With PET-MAD-S 1.6 (machine-learned potential), we obtain for InAl3PAs3 [Pmm2] an atomic volume of 23.6 Å^3/atom.
With AM05, we obtain for La2YMg [Pmmm] an atomic volume of 31.8 Å^3/atom.
When CdSe (P63mc) is measured, the volume is 28.05 Å³/atom (diffraction). Calculations on cadmium(II) selenide [P3_121] with PET-MAD-S 1.6 (machine-learned potential) yield an atomic volume of 25.5 Å^3/atom.
With PBEsol, we obtain for Al3TaO7 [C222_1] an atomic volume of 10.0 Å^3/atom.
Calculations on ZnBiI [Cmcm] (+0.8% strain applied along the [001] axis) with rVV10 yield an atomic volume of 37.0 Å^3/atom.
Calculations on AgPbSeF [P4/nmm] with N12 yield an atomic volume of 19.7 Å^3/atom.
Calculations on Ba2SrWO6 [Fm-3m] with HSEsol yield an atomic volume of 15.5 Å^3/atom.
Experimentally, Cu2ZnSnSe4 (I-42m) has a volume of 22.93 Å³/atom (diffraction). With r2SCAN, we obtain for kesterite Cu2ZnSnSe4 [I-4] an atomic volume of 23.1 Å^3/atom.
Measurements on unstrained Cu3AsS4 (Pmn21) find a volume of 18.46 Å³/atom (diffraction). With r2SCAN, we obtain for Cu3AsS4 [I-42m] (+3% uniaxial strain along [100]) an atomic volume of 18.3 Å^3/atom.
With r2SCAN, we obtain for Al2B3N4P [Imm2] an atomic volume of 8.8 Å^3/atom.
With PET-OMAD-S (machine-learned potential), we obtain for MgCd2S3 [P-3m1] an atomic volume of 19.0 Å^3/atom.
Calculations on PtPdNi2Si2 [P4mm] (-0.8% uniaxial strain along [001]) with LAK yield an atomic volume of 13.0 Å^3/atom.
Calculations on TiNb2GaC3 [R3m] with MACE-MPA-0 (machine-learned potential) yield an atomic volume of 12.2 Å^3/atom.
Calculations on Ca3LaAl8 [P3m1] with r2SCAN+SOC yield an atomic volume of 21.6 Å^3/atom.
With PBEsol, we obtain for Ga2AlAs3 [Cmc2_1] an atomic volume of 22.7 Å^3/atom.
Calculations on Y2PtSi [Amm2] with HISS yield an atomic volume of 22.3 Å^3/atom.